CdCl2 (#137) / r2SCAN+D4 / net magnetic moment μ: 0.00 μB per atom
10^20.1 cm⁻³ Ga-doped germanium grown at a temperature of 650 °C / our DFT code (r2SCAN) / log10 of the p-type carrier density in 1/cm³: 20.10 / acceptor ionization energy EA: 0.00847 eV / log₁₀ of the solubility C_sol in cm⁻³: 20.78 / chemical potential excess over saturation: -0.482 eV
A-type Sc2O3 / r2SCAN / net magnetic moment μ: 0.00 μB per atom
LiF (Fm-3m) / r2SCAN / cell volume per atom: 7.9 Å3/atom; vs observed: volume 8.17 Å³/atom (diffraction)
(001)-oriented BaTe2O7 surface (#139) / r2SCAN+rVV10 / work function: 9.24 eV
10^20.4 cm⁻³ B-doped silicon grown at a temperature of 400 °C / VASP (PBEsol with hybrid band edges) / log10 of the p-type carrier density in 1/cm³: 20.30 / acceptor ionization energy EA: 0.0274 eV / chemical potential excess over saturation: 0.852 eV
SrPt2Sb2 (#129) / r2SCAN / density: 10.23 g/cm^3 / energy relative to the most stable decomposition products: 2 meV atom⁻¹ / cohesive energy Ec: 4.50 eV per atom / density of states at the Fermi level: 0.51 per eV per atom
KPt3 (Pm-3m), (211) surface / r2SCAN+rVV10 / surface energy: 0.49 J/m2
Si2(CN2)N2 (#41), compare: mixture / PBEsol / PBEsol equilibrium volume: 13.36 Å3/atom / PBEsol formation energy: -0.728 eV per atom
(21-30)-oriented Pt5Sn surface (#189) / r2SCAN / surface energy: 1.36 J/m2
AcOF (R-3m) / r2SCAN+D4 / net magnetic moment μ: 0.00 μB per atom
(103)-oriented Re2Al surface (#139) / PBE / surface energy: 2.70 J/m2